Computed values

Se₆SnTaZr, free-standing 2D crystal / DFT-LDA / WF 5.8 eV
TaNbO4 in Cmmm / RPBE / electronic density of states near the Fermi level (within about 0.2 eV) 0.480 states/eV per atom
CN₂Nb₆ in P-3m1, -3% (0001) biaxial strain, out-of-plane dimension fixed / r2SCAN meta-GGA (remark: doubtful: the average over energy may be far from the value at the Fermi level itself, and can even change the other way) / electronic density of states near the Fermi level (within about 0.2 eV) 0.411 states/eV per atom
Al₂As₂InSb in Imm2, keeping the GaAl₂As₂Sb lattice / DFT (PBEsol) / average nearest-neighbor distance ⟨d_NN⟩ 2.470 Å / average nearest-neighbor distance at the 4-coordinate In site 2.652 Å
GaInS₂, free-standing 2D crystal / HSE06@PBE / calculated bandgap energy 2.7 eV
wurtzite GaAs in P63mc / MACE-MPA-0 (machine-learned potential) (remark: without LO-TO splitting) / maximum zone-center phonon frequency (no LO-TO splitting) 245 cm⁻¹ [lab value: GaAs (P63mc): highest zone-centre phonon = 267 cm⁻¹ (nanostructure, Raman scattering at room temperature)]
HgTe₂Zn in P3m1 / DFT-LDA / cell volume per atom 31 Å3/atom
WZrN2 in P63/mmc / DFT-LDA (remark: doubtful: it includes the strain energy of another functional's geometry) / enthalpy of formation -1.4 eV per atom
SiSn in R3m, under biaxial strain of -2% in the (0001) plane / GFN1-xTB (tight binding) / cell volume per atom 27 Å3/atom
C₂SiZr in P6₃mc / PET-OMat-S (machine-learned potential) / Hill shear modulus 52.95 GPa / aggregate Young's modulus Y (VRH) 142.4 GPa / elastic constant C11 249.1 GPa / elastic constant C12 97.74 GPa / elastic constant C13 90.40 GPa / elastic constant C33 325.9 GPa
GeMg₂O₆Sn in Cm / rigid-ion Morse (force field) / cell volume per atom 12 Å3/atom
GeHfN₈Si₂Sn₂ in Cm, -0.8% strain applied along the [001] axis / SevenNet-0+D3(BJ) (machine-learned potential) / cell volume per atom 11 Å3/atom
AlAs₂In₂P in Imm2, strained +4.5% in shear between [010] and [001] / optB86b-vdW / calculated bandgap energy 0.5 eV
Ge₃N₈Si₃ in R-3m, under biaxial strain of +1% in the (0001) plane / HSE06@PBE / calculated bandgap energy 2.8 eV
gallium phosphide, free-standing 2D crystal, keeping the GaAs lattice / r²SCAN+D4 / calculated bandgap energy 0.9 eV
vanadium ditelluride, free-standing 2D crystal / revPBE / maximum spin magnetic moment on a single atom 0.984 Bohr magnetons
MoN₃TaW in R3 / PET-MAD-S 1.6 (machine-learned potential) / cell volume per atom 10 Å3/atom
Br₆Cs₂LiSb in P4/mmm / SevenNet-0 (machine-learned potential) / softest optical mode frequency at q = 0 (negative if unstable) -75.13 cm⁻¹
Al₂PSb in P3m1, -1% strain applied along the [11-20] axis / CHGNet 0.3.0 (machine-learned potential) (remark: without LO-TO splitting) / maximum zone-center phonon frequency (no LO-TO splitting) 360 cm⁻¹
CaKO₆TaZr in F-43m, under an applied pressure of 8 GPa / DFT (PBE) / calculated minimum direct energy gap 2.842 eV
rubidium in Im-3m / WC / electronic density of states near the Fermi level (within about 0.2 eV) 0.887 states/eV per atom / average v_F 7.311 10⁵ m/s
IrPd in P-3m1 / DFT (PBE) / electronic density of states near the Fermi level (within about 0.2 eV) 1.253 states/eV per atom
LaZn in Pm-3m / vdW-DF / electronic density of states near the Fermi level (within about 0.2 eV) 1.032 states/eV per atom / average v_F 4.246 10⁵ m/s / Hill shear modulus 26.16 GPa / transverse wave speed c_T in a polycrystalline solid 2.058 km/s / Θ_D (elastic) 226.6 K
Cl₆CoRu, free-standing 2D crystal / DFT (PBEsol) / electronic density of states near the Fermi level (within about 0.2 eV) 0.808 states/eV per atom / spin polarization near the Fermi level -92.59 % / maximum spin magnetic moment on a single atom 0.591 Bohr magnetons
CuScHfTiO6 in R3 / r2SCAN meta-GGA / cell volume per atom 11 Å3/atom
Al4N3P in P-6m2 / r²SCAN+D3(BJ) / conduction-band effective mass 0.26 m₀
AlGaInN₄Sc in Imma, under biaxial strain of +0.8% in the (010) plane / PET-OMat-S (machine-learned potential) / cell volume per atom 11 Å3/atom
As₂Cl₂PtZr in P2/m / PBE+D3(BJ) / cell volume per atom 21 Å3/atom
Al₆As₅P in P3m1 / PET-OMat-S (machine-learned potential) / elastic constant C44 36.26 GPa / ν (Hill average) 0.254 / calculated Vickers hardness (empirical relation) 6.175 GPa / longitudinal wave velocity of the polycrystalline aggregate 6.040 km/s / transverse wave speed c_T in a polycrystalline solid 3.467 km/s / Θ_D (elastic) 402.7 K
zirconium disulfide, free-standing 2D crystal, keeping the SnS₂ lattice / DFT (PBE) / calculated bandgap energy 1.2 eV
Hf2Si3C5 in R3m / DFT (PBE) / unit-cell parameter a 3.279 Å / c 40.93 Å / crystallographic density D_x 6.551 g/cc / average nearest-neighbor distance ⟨d_NN⟩ 1.950 Å / distance from carbon to the closest atom in its first coordination shell 1.860 Å / longest C bond length in the first coordination shell 2.097 Å
Ba₄NbS₈Sb in C2/m, uniaxial ε_[010] = +2.4%, ε_⊥ = 0 / DFT (PBE) (remark: doubtful) / E_strained − E_unstrained 4.426 meV per atom